Calculated properties

zinc blende ScN [F-43m, #216] by PBE -> density ρ 3.339 g/cm³, mean NN distance 2.120 Å, cell length a 4.895 Å, minimum distance from Sc to any other atom 2.120 Å [lab value: ScN (phase not stated): density 4.21 g/cm³ (theoretical density, cubic)]
orthorhombic Pt5CoSi2Ge [Amm2, #38] by PBEsol -> density ρ 15.18 g/cm³, mean NN distance 2.374 Å, cell length a 3.603 Å, b 11.28 Å, c-axis length 6.263 Å, average Pt-site bond length (first coordination sphere) 2.728 Å
hexagonal B2NP [P-6m2, #187] by rev-vdW-DF2 -> density ρ 2.269 g/cm³, mean NN distance 1.687 Å, cell length a 2.921 Å, c-axis length 6.595 Å, ⟨dNN⟩ (B site, 3-fold coordination) 1.687 Å
Ag [Fm-3m] by PBEsol -> density ρ 10.78 g/cm³, cell length a 4.051 Å [lab value: density 10.49 g/cm³ (cubic), a = 4.08 Å]
Au4Cl3Br [P4/mmm] by PBEsol -> density ρ 10.57 g/cm³, mean NN distance 2.879 Å, cell length a 3.432 Å, c-axis length 13.00 Å, average Au-site bond length (first coordination sphere) 3.060 Å
cubic Mg3PCl3 [Pm-3m, #221] by PBEsol -> density ρ 2.501 g/cm³, mean NN distance 2.594 Å, cell length a 5.188 Å, ⟨dNN⟩ (Mg site, 6-fold coordination) 2.594 Å
rock salt InN by PBE -> density ρ 8.199 g/cm³, mean NN distance 2.354 Å, cell length a 4.708 Å, ⟨dNN⟩ (N site, 8-fold coordination) 2.598 Å [lab value: InN (hexagonal, P63mc): density 6.88 g/cm³ (298 K)]
hexagonal delafossite CuScO2 by LDA -> density ρ 4.768 g/cm³, mean NN distance 1.870 Å, cell length a 3.174 Å, c-axis length 11.22 Å, ⟨dNN⟩ (Sc site, 6-fold coordination) 2.091 Å [lab value: a = 3.216, c = 11.408 Å (50 K, diffraction)]
trigonal LaAgOTe [P3m1, #156] by PBEsol -> density ρ 6.459 g/cm³, mean NN distance 2.426 Å, cell length a 4.222 Å, c-axis length 6.501 Å, ⟨dNN⟩ (La site, 3-fold coordination) 2.439 Å
trigonal HfTe2 [P-3m1, #164] by PBE+D3(BJ) -> density ρ 8.411 g/cm³, mean NN distance 2.870 Å, cell length a 3.882 Å, c-axis length 6.560 Å, ⟨dNN⟩ (Te site, 3-fold coordination) 2.870 Å [lab value: a = 3.949, c = 6.651 Å (octahedral, metal-rich sample)]
tetragonal Sr2PtSO6 [I4/m, #87] by PBE -> density ρ 6.755 g/cm³, mean NN distance 1.936 Å, cell length a 5.155 Å, c-axis length 9.220 Å, ⟨dNN⟩ (S site, 6-fold coordination) 1.723 Å
InAlSb2 [P-4m2] by PBE -> density ρ 4.830 g/cm³, mean NN distance 2.750 Å, cell length a 4.538 Å, c-axis length 6.431 Å, ⟨dNN⟩ (Al site, 4-fold coordination) 2.717 Å
Ni2CoSn [F-43m] by PBE (remark: not the ground state) -> density ρ 9.353 g/cm³, mean NN distance 2.572 Å, cell length a 5.939 Å, ⟨dNN⟩ (Co site, 8-fold coordination) 2.572 Å
rock salt AlAs [Fm-3m, #225] by PBEsol -> density ρ 4.674 g/cm³, mean NN distance 2.626 Å, cell length a 5.252 Å, ⟨dNN⟩ (Al site, 6-fold coordination) 2.626 Å [lab value: AlAs (F-43m): density 3.73 g/cm³ (300 K)]
monoclinic Sc4Ga3PN8 [Pm, #6] by PBE -> density ρ 4.328 g/cm³, mean NN distance 1.941 Å, cell length a 5.907 Å, b 3.393 Å, c-axis length 10.19 Å, conventional unit cell angle β 90.59 deg
bct Sn [I4/mmm, #139] by PBEsol -> density ρ 7.542 g/cm³, mean NN distance 3.255 Å, cell length a 3.936 Å, c-axis length 3.374 Å, ⟨dNN⟩ (Sn site, 14-fold coordination) 3.466 Å [lab value: a = 3.182, c = 5.831 Å (diffraction); Sn (β (white), I41/amd): density 7.29 g/cm³ (293 K)]
rock salt TaC by PBE -> density ρ 14.27 g/cm³, mean NN distance 2.239 Å, cell length a 4.479 Å, ⟨dNN⟩ (Ta site, 6-fold coordination) 2.239 Å [lab value: density 14.5 g/cm³ (cubic, 293 K), a = 4.45 Å]
rhombohedral LiAlO2 [R-3m, #166] by PBEsol -> density ρ 2.798 g/cm³, mean NN distance 1.799 Å, cell length a 2.871 Å, c-axis length 16.44 Å, ⟨dNN⟩ (Li site, 2-fold coordination) 1.757 Å [lab value: LiAlO2 (γ, P41212): density 2.56 g/cm³ (theoretical density)]
orthorhombic ZrGeSi2O8 [Cmm2, #35] by PBEsol -> density ρ 5.104 g/cm³, mean NN distance 1.822 Å, cell length a 6.122 Å, b 6.350 Å, c-axis length 5.825 Å, ⟨dNN⟩ (Zr site, 6-fold coordination) 2.046 Å
orthorhombic HfTaSi [Ima2, #46] by PBEsol -> density ρ 12.73 g/cm³, mean NN distance 2.638 Å, cell length a 5.106 Å, b 6.302 Å, c-axis length 6.284 Å, ⟨dNN⟩ (Ta site, 4-fold coordination) 2.678 Å
cubic Mg3Ru2 [P4132, #213], +0.5% (001) biaxial strain by PBE -> density ρ 5.413 g/cm³, mean NN distance 2.711 Å, distance from ruthenium to the closest atom in its first coordination shell 2.553 Å, first-shell Ru bond distance (max.) 2.984 Å, lattice strain perpendicular to the (001) planes -0.486 %
trigonal Nb2MoWFe8 [P3m1, #156] by PBEsol (remark: doubtful) -> density ρ 10.45 g/cm³, mean NN distance 2.436 Å, cell length a 4.665 Å, c-axis length 7.691 Å, ⟨dNN⟩ (Nb site, 16-fold coordination) 2.772 Å
wurtzite BN by PBEsol -> density ρ 3.503 g/cm³, mean NN distance 1.560 Å, cell length a 2.542 Å, c-axis length 4.205 Å, ⟨dNN⟩ (B site, 4-fold coordination) 1.563 Å [lab value: density 3.48 g/cm³ (wurtzite, 300 K), a = 2.55 Å (wurtzite, 300 K)]
tetragonal Ge5C [I-4m2, #119] by PBEsol -> density ρ 5.489 g/cm³, mean NN distance 2.270 Å, cell length a 3.748 Å, c-axis length 16.16 Å, ⟨dNN⟩ (C site, 4-fold coordination) 2.146 Å